compound, symmetry, system, measured, functional, remark, result
Fe3RuW2, "Ama2, no. 40", -, -, WC, -, net magnetization 0.34 μ_B/atom
PdNi3Mn4, "Im-3m, no. 229", -, -, LDA, -, ρ_calc 8.931 g/cm³; average nearest-neighbor distance 2.475 Å; cell length a 5.716 Å; mean Ni-site bond distance (CN = 8) 2.475 Å
LiC, "Immm, no. 71", (001)-plane biaxial strain: -2.4%, -, GGA-PBEsol, -, distance from carbon to the furthest atom in its first coordination sphere 1.256 Å; ε⊥ (normal to the (001) plane) 0.928 %
MnFePtNi, P4mm, -, -, LDA, doubtful: it relaxed to a cell whose proportions differ from the given one's by over 8%, electronic DOS in a window of about ±0.2 eV centered on the Fermi energy 1.314 states/eV per atom; ⟨vF⟩ 2.177 10⁵ m/s; spin polarisation in the vicinity of the Fermi level 21.75 %; maximum local spin moment 2.463 μ_B
La2Ag2Ti3O10, I4/mmm, -, -, r2SCAN+rVV10, doubtful: it includes the strain energy of another functional's geometry, formation energy -3.02 eV/atom
CsBSe3, P21/c, -2% uniaxial strain along [010], -, GGA-PBEsol, doubtful: the differences between the cells may be largely numerical noise or rounding, electron effective mass 1.02 m_e
Al2S2Se, P-3m1, -, -, r2SCAN+D3(BJ)-ATM, -, volume 22.4 Å^3/atom
CSi3O8, "C2/m, no. 12", -, -, LDA, doubtful: it includes the strain energy of another functional's geometry, formation energy -2.25 eV/atom
ZrW5N6, P-31m, -0.5% uniaxial strain along [1-100], -, GGA-PBE, -, volume 10.5 Å^3/atom
Hf3GeO8, "P4/mmm, no. 123", -, -, GGA-PBE, -, formation energy -2.81 eV/atom
Sc2AlN3, P-3m1, -, -, GGA-PBE, -, ε∞ (isotropic average) 9.291; direction-averaged n(0) 3.048
NbLaO4, "P-4m2, no. 115", fixed LuNbO4 cell, "unstrained NbLaO4 (monoclinic fergusonite, C2/c): highest zone-centre phonon = 803.4 cm⁻¹ (powder, 300 K, Raman spectroscopy)", PET-OMAD-S (machine-learned potential), without LO-TO splitting, highest phonon wavenumber at q = 0 (without LO–TO splitting) 714 1/cm
VHfO4, "P4/mmm, no. 123", -, -, revPBE, -, electronic DOS in a window of about ±0.2 eV centered on the Fermi energy 0.326 states/eV per atom; spin polarisation in the vicinity of the Fermi level 100 %; maximum local spin moment 1.064 μ_B
GaAl5P3As3, P3m1, at 2 GPa, -, r²SCAN, -, relative volume change -2.308 %
Mn2BaAs2, "I4/mmm, no. 139", (001)-plane biaxial strain: -1%, -, LDA, -, net magnetization 0.00 μ_B/atom
Ni3Co4Mo, "P-4m2, no. 115", -, -, MACE-MPA-0 (machine-learned potential), -, C44 144.5 GPa; Hill-averaged Poisson ratio 0.275; longitudinal wave speed cL in a polycrystal 6.284 km/s; S-wave velocity of the polycrystalline material 3.501 km/s; Debye temperature derived from elastic moduli 516.3 K
Ge2Si, "Imm2, no. 44", under an applied pressure of 8 GPa, -, GW (G₀W₀@PBEsol), -, computed minimum direct energy gap 1.425 eV
YScO3, "R3c, no. 161", -, -, SevenNet-0 (machine-learned potential), -, volume 13.3 Å^3/atom
TaSi4C5, "P3m1, no. 156", -, -, GFN1-xTB (tight binding), -, electronic DOS in a window of about ±0.2 eV centered on the Fermi energy 0.318 states/eV per atom
GeSe, -, ultrathin sheet, -, HSE06@PBE, -, E_vac − E_VBM 4.39 eV
AgAlAs2P2, C2, at 1 GPa, -, GGA-PBEsol, doubtful, ε∞ (isotropic average) 15.52; direction-averaged n(0) 3.939
CsCl-type LiMg, -, -, -, GGA-PBEsol, -, electronic DOS in a window of about ±0.2 eV centered on the Fermi energy 0.412 states/eV per atom; ⟨vF⟩ 8.959 10⁵ m/s
Sn3N4, I-43d, -, "Sn3N4 (Fd-3m): band gap = 1.6 eV (powder, soft X-ray absorption and emission spectroscopy)", r2SCAN+D3(BJ), -, computed minimum direct energy gap 0.554 eV
RhCo4Ni, P3m1, +1.5% uniaxial strain along [1-100], -, BLYP, -, electronic DOS in a window of about ±0.2 eV centered on the Fermi energy 1.230 states/eV per atom; spin polarisation in the vicinity of the Fermi level -49.13 %; maximum local spin moment 1.705 μ_B
BiSb5Te9, -, "ultrathin sheet, uniaxially strained in-plane by +2%, normal to a shortest lattice vector", -, GGA-PBE, -, electron effective mass 0.10 m_e
Sn8Pd5Au3, "Pm, no. 6", -, -, GGA-PBEsol, -, formation energy -0.42 eV/atom
Fe2Co3Ni3, P-4m2, +2.25% biaxial strain in the (001) plane, -, GGA-PBEsol, -, electronic DOS in a window of about ±0.2 eV centered on the Fermi energy 0.746 states/eV per atom; spin polarisation in the vicinity of the Fermi level -49.49 %; maximum local spin moment 2.714 μ_B; strain energy Es 7.895 meV per atom; mean in-plane stress (negative in compression) 5.168 GPa
Sn3ZnO4, -, "ultrathin sheet, fixed CdSn3O4 cell", -, HSE, -, computed band gap 3.39 eV
Ir2RuSc3P3, "Amm2, no. 38", -, -, GGA-PBEsol, -, volume 14.7 Å^3/atom
NiAgAsBr, "R3m, no. 160", under an applied pressure of 6 GPa, -, r²SCAN, -, electronic DOS in a window of about ±0.2 eV centered on the Fermi energy 0.606 states/eV per atom; ⟨vF⟩ 3.466 10⁵ m/s
ordered Ge0.1Si0.9, "Cm, no. 8", -, -, GGA-PBE, -, mean Ge-site bond distance (CN = 4) 2.419 Å
Ni2EuAs2, "I4/mmm, no. 139", (001)-plane biaxial strain: +1.6%, -, SevenNet-l3i5 (machine-learned potential), -, strain energy Es 2.611 meV per atom; mean in-plane stress (negative in compression) 1.567 GPa